With DFT (PBE), we obtain for yttrium orthoaluminate [No. 167] a mean atomic volume of 10.4 A^3/atom. When YAlO3 (P63/mmc) is measured, the volume is 12.34 Å³/atom (diffraction).

Calculations on Fe<sub>4</sub>SiGeO<sub>8</sub> [No. 216] with DFT (LDA) yield a magnetic moment of 1.14 Bohr magnetons per atom.

Calculations on a nanosheet of niobium diselenide [No. 194] (2 layers) with DFT (LDA) yield an electronic DOS in a window of about ±0.2 eV centered on the Fermi energy of 0.895 states/eV per atom.

With DFT (PBEsol), we obtain for a Se substitutional on P (SeP) in niobium phosphide [No. 109] (1 in 18) a ΔE<sub>sub</sub> of 0.48 eV.

Calculations on a (010)-oriented Al<sub>5</sub>PAs<sub>3</sub>Sb surface [No. 44] (6.1 Å film) with DFT (PBE) yield a computed VBM–CBM gap of 0.00 eV.

With DFT (PBEsol), we obtain for the neutral O self-interstitial (O<sub>i</sub>) in Al<sub>2</sub>GaInO<sub>6</sub> [No. 146] (40-atom cell) a displacement d<sub>max</sub> of the most displaced host atom of 0.688 Å.

With DFT (r2SCAN), we obtain for a neutral Si antisite on the Sn site (SiSn) (next to 1 Ge and 3 Si) in SnGeSi [No. 156] (36-atom cell, from the pure elements) (remark: doubtful: it includes the strain energy of another functional's geometry) a formation energy E<sub>f</sub> of 0.11 eV.

With DFT (PBE), we obtain for a (110)-oriented surface of tetrataenite (FeNi) (7.1 Å film) a surface energy σ of 2.37 J/m².